{"formula": "cesium copper fluoride Cs2CuF6", "sg": "Fm-3m, No. 225", "case": "-3% [111] uniaxial strain", "experimental value": "unstrained Cs2CuF6 (Fm-3m): volume 19.41 Å³/atom (diffraction)", "xc": "MACE-MPA-0 (machine-learned potential)", "average volume per atom [Å^3/atom]": 22.7}